crystal; space group; theory; remark; result; experimental value
At2ClV; Cmcm; r2SCAN+rVV10; -; density of states at the Fermi level with spin-orbit coupling 0.46 per eV per atom; -
Ac2MnSnS6; P21/c; DFT (r2SCAN); -; "average Bader volume of Mn 11.2 Å^3; average Bader volume of Ac 24.0 Å^3; average Bader volume of Sn 14.7 Å^3; average Bader volume of S 27.3 Å^3"; -
CoGa2; Cmcm; DFT (r2SCAN); -; "⟨q_Bader⟩(Co) -0.43 e; ⟨q_Bader⟩(Ga) 0.22 e"; -
CuLa3Ru2; P4/mmm; DFT (r2SCAN); metallic, and in good metals electrons carry most of the heat; "ratio of bulk modulus to shear modulus 4.00; longitudinal wave speed cL 3.51 km s⁻¹; transverse speed of sound 1.52 km s⁻¹; average speed of sound 1.72 km s⁻¹; characteristic Debye temperature Θ 180 K; κ_min 0.45 W/m·K"; -
IrSi3Y3; C2/m; DFT (r2SCAN); -; g(EF) 0.49 per eV per atom; -
Co2Ti5Zn4; Pbam; DFT (r2SCAN); -; V/N 14.4 A^3/atom; -
PrOs4B4; P42/n; DFT (r2SCAN); -; "450 nm reflectance 47 %; 550 nm reflectance 49 %; 633 nm reflectance 49 %; 650 nm reflectance 48 %"; -
Ga4Ir2PdSr; R-3m; DFT (r2SCAN); -; "volume-normalised absorption cross-section of a small spherical particle in water over 400–700 nm 22 μm²/μm³; volume-normalised absorption cross-section of a small spherical particle in water over 700–1350 nm 4.9 μm²/μm³"; -
EuPSn; P4/nmm; r2SCAN+rVV10; -; "site-projected magnetic moment of Eu 6.67 μ_B; site-projected magnetic moment of P -0.09 μ_B"; -
Ag2InSn; P4/mmm; DFT (r2SCAN); -; "average Bader volume of Ag 20.0 Å^3; average Bader volume of In 20.9 Å^3; average Bader volume of Sn 23.4 Å^3"; -
C12H8O2; P21/c; hybrid DFT (HSE06); -; calculated band gap 1.55 eV; -
F2Fe3O4; C2/m; r2SCAN+U; -; "electron effective mass me* at 3° to [101] 0.63 m₀; b-axis electron effective mass 0.84 m₀; electron effective mass me* at 11° to [10−1] 2.8 m₀"; -
AlGd3MnS7; P63; DFT (r2SCAN); -; formation enthalpy -1.94 eV atom⁻¹; -
β-O4SiSr2; P21/c; r2SCAN shifted to the HSE06 gap; -; "refractive index extrapolated to infinite wavelength 1.73; ε∞ 2.98; n(589 nm) 1.74; long-wavelength Δn 0.022; birefringence value (Δn) at λ = 589 nm 0.023; constringence 61"; refractive index = 1.7275 (at 589 nm, least principal value, immersion)
AgLa2Sb; P4/mmm; r2SCAN+rVV10; -; "average Bader volume of La 24.9 Å^3; average Bader volume of Ag 29.0 Å^3; average Bader volume of Sb 36.5 Å^3"; -
Ac2CoO6Zn; Fm-3m; r2SCAN+U; -; energy separation to the next valence band of the same spin 0.00 eV; -